{"compound": "LaNi2P2", "space_group": "I4/mmm, tetragonal", "method": "GGA-PBE", "DOS near E_F (about ±0.2 eV) [states/eV per atom]": 0.365}
{"compound": "BaPbF2Cl2", "space_group": "R-3m", "method": "GGA-PBEsol", "remark": "doubtful", "electron effective mass m* [m₀]": 0.99}
{"compound": "NaPb3", "space_group": "P4/mmm, tetragonal", "system": "(110) biaxial strain, ε = -1.5%", "method": "DFT-LDA", "average volume per atom [Å^3/atom]": 26.5, "measured": "unstrained NaPb3 (Pm-3m): volume = 29.13 Å³/atom (diffraction)"}
{"compound": "TiCrCN", "space_group": "P4/mmm, tetragonal", "method": "MACE-MPA-0 (machine-learned potential)", "remark": "not the ground state", "polycrystalline shear modulus in the Voigt-Reuss-Hill approximation [GPa]": 116.4, "VRH-averaged elastic modulus E [GPa]": 293.3, "stiffness matrix element C11 [GPa]": 321.1, "stiffness matrix element C12 [GPa]": 149.3, "stiffness matrix element C13 [GPa]": 112.9, "stiffness matrix element C33 [GPa]": 450.8}
{"compound": "MoNi2Sn", "space_group": "Fm-3m, cubic", "system": "(001) biaxial strain, ε = +1.5%", "method": "GGA-PBEsol", "magnetic moment per atom [μ_B/atom]": 0.25}
{"compound": "ordered MgS0.5Te0.5", "space_group": "P3m1, trigonal", "method": "GGA-PBEsol", "E_f [eV per atom]": -1.07}
{"compound": "NbSTe", "space_group": "P-6m2, hexagonal", "system": "in the ReSTe lattice", "method": "r2SCAN+D3(BJ)", "average nearest-neighbor distance [Å]": 2.623, "mean bond length between the Nb site and its 6 nearest neighbours [Å]": 2.623}
{"compound": "WB4", "space_group": "Immm", "system": "+0.75% biaxial strain in the (001) plane", "method": "MACE-MPA-0 (machine-learned potential)", "min. optical phonon freq. at Γ (imag. as negative) [cm-1]": 228.5}